DFT results

compound, space group, functional, bulk elastic modulus [GPa], experiment
TlSe-type InTlSe2, -, r2SCAN0, 29, -
bismuthinite (Bi2S3), Pnma, r2SCAN+D3, 35, "bulk modulus = 38.9 GPa (powder, pressure-volume equation of state)"
diamond cubic Si, Fd-3m, vdW-DF3-opt2, 91, bulk modulus = 99 GPa (diamond)
B1 KCl, -, "PET-OMat, Reuss's bound at 300 K, on a structure that the potential relaxed and DFT didn't", 13, "bulk modulus = 17.3 GPa (298 K, isothermal bulk modulus)"
sillenite-type Bi12GeO20, -, rev-vdW-DF2, 59, bulk modulus = 63.3 GPa
monoclinic V6O13, C2/m, "PBEsol, Reuss's bound at 300 K, on the crystal relaxed again in that", 168, -
chalcopyrite GaCuS2, I-42d, revPBE, 69, bulk modulus = 96 GPa (chalcopyrite)
orthorhombic MnBaF4, Cmc21, revPBE, 47, -
wolframite InTaO4, P2/c, r2SCAN+D4, 192, bulk modulus = 179 GPa (wolframite)
NiO, Fm-3m, RPBE, 173, "bulk modulus = 199 GPa (bunsenite, 298 K, isothermal)"
cubic ZnTm, Pm-3m, SCAN, 73, bulk modulus = 70.7 GPa (300 K)
MAX-phase AlCr2C, -, AM05, 205, "bulk modulus = 138 GPa (polycrystal, ultrasonic speeds of sound)"
diopside (MgCaSi2O6), -, "PET-MAD, Reuss's bound at 300 K, on a structure that the potential relaxed and DFT didn't", 99, bulk modulus = 108 GPa (diopside)
alpha-BiB3O6, C2, "r2SCAN, Reuss's bound at 300 K", 30, bulk modulus = 38 GPa (high-pressure powder XRD)
tetragonal spinel Mn3O4, -, "PBEsol, under hydrostatic pressure", 129, bulk modulus = 137.4 GPa
hexagonal MnCsBr3, P63/mmc, PBE+U, 11, -
cubic NaBrO3, P213, LDA, 41, "bulk modulus = 30.8 GPa (298 K, adiabatic)"
hexagonal La2O3, P-3m1, "r2SCAN+rVV10, Reuss's bound, as under hydrostatic pressure", 119, "bulk modulus = 102 GPa (powder, high-pressure X-ray diffraction)"
PbCrO4, P21/c, revTPSS, 43, "bulk modulus = 57 GPa (powder, 295 K, X-ray diffraction in a diamond cell)"
scheelite-type GdLiF4, -, r2SCANh, 85, bulk modulus = 76 GPa (Birch-Murnaghan fit)
cubic LaB6, Pm-3m, rVV10, 174, bulk modulus = 164 GPa (CaB6 type)
orthorhombic Cd2SiO4, Fddd, "rev-vdW-DF2, Reuss's bound, as under hydrostatic pressure", 113, "bulk modulus = 119.5 GPa (by diffraction, on a single crystal)"
cubic NdB6, Pm-3m, HSE06, 183, "bulk modulus = 205 GPa (single crystal, 200 K, ultrasonic)"
orthorhombic ZnBi2B2O7, Pba2, PBE, 88, -
NaCaB5O6(OH)6·5H2O, P-1, r2SCAN+rVV10, 44, -
monoclinic WMnO4, P2/c, "optB86b-vdW, under hydrostatic pressure", 130, "bulk modulus = 131 GPa (single crystal, high-pressure single-crystal diffraction of Macavei and Schulz)"
ilmenite TiMgO3, -, "PBEsol, under hydrostatic pressure", 170, "bulk modulus = 161 GPa (single crystal, high-pressure single-crystal X-ray diffraction)"
Nb2CAs MAX phase, -, "r2SCAN, Reuss's bound at 300 K", 208, "bulk modulus = 224 GPa (295 K, synchrotron X-ray diffraction in a diamond anvil cell to 41 GPa)"
spinel Sn3N4, -, AM05, 176, "bulk modulus = 158 GPa (powder, high-pressure X-ray diffraction in argon)"
BiMn2O5, Pbam, "MS2, Reuss's bound, as under hydrostatic pressure", 147, bulk modulus = 138 GPa (synchrotron powder XRD in diamond anvil cell)
α-BeH2, -, B3LYP, 22, -
KAl3(SO4)2(OH)6, R-3m, "optB88-vdW, Reuss's bound, as under hydrostatic pressure", 60, -